First-principles data

- tetragonal LuFe₄P₂ [#136], double counting: fixed, kelvin: 600: PBEsol+DMFT at 600 K with a fixed double counting magnetic-ion character at the poorer band edge in DMFT, set to 0 if gapless or if a wide band determines the gap 0.0 %
- monoclinic K₂C₃O₇ [#5]: DFT-r2SCAN net magnetic moment μ 0.00 μ_B/atom
- orthorhombic MnCuAsS [#63]: r²SCANh band gap calculated with the r2SCANh hybrid functional 0.76 eV, difference between the direct and fundamental band gaps (r2SCANh) 0.00 eV
- hexagonal TlVMo₃S₈ [#187]: DFT-HSE06 calculated minimum direct energy gap 1.81 eV
- rhombohedral Ba₃Sr₂F₁₀ [#166], site: Ba: r²SCAN+U ΔSCF estimate estimated depth of the Eu²⁺ 5d level below the conduction band minimum 0.38 eV
- monoclinic KLuP₂S₆ [#4]: DFT-r2SCAN ρ_calc 3.28 g/cm^3, formation energy ΔEcp relative to the most competing phases 7 meV/atom, E_coh 4.06 eV atom⁻¹
- tetragonal Fe₄NiAl₈ [#139]: DFT-r2SCAN average volume per atom 12.3 Å³ per atom
- orthorhombic Mg(OH)₂ [#33]: r²SCAN+rVV10 average volume per atom 7.3 Å³ per atom; vs experiment: Mg(OH)2 (P-3m1): volume 8.20 Å³/atom (diffraction)
- triclinic Tl₂CrTiCl₆ [#1]: DFT-r2SCAN formation energy -1.44 eV atom⁻¹
- rhombohedral YAgTe₂ [#166]: DFT-r2SCAN formation energy -1.03 eV atom⁻¹
- tetragonal Ra₂ScNbO₆ [#99]: DFT-r2SCAN average volume per atom 14.6 Å³ per atom
- orthorhombic Ba₂B₆O₁₁ [#43]: DFT-r2SCAN formation energy -2.82 eV atom⁻¹
- rhombohedral TiTe₂ [#166]: r²SCAN+rVV10 formation energy -0.82 eV atom⁻¹; vs experiment: TiTe2 (P-3m1): formation enthalpy -50.9 kcal/mol
- rhombohedral Zr₂GeTe₂ [#166]: DFT-PBE net magnetic moment μ 0.00 μ_B/atom
- CuMn2F6 [C2/m]: DFT-r2SCAN ρ_calc 4.37 g/cm^3, formation energy ΔEcp relative to the most competing phases 44 meV/atom, E_coh 4.23 eV atom⁻¹
- monoclinic LiCdCoF₆ [#15]: r²SCAN+U ρ_calc 4.54 g/cm^3, formation energy ΔEcp relative to the most competing phases 9 meV/atom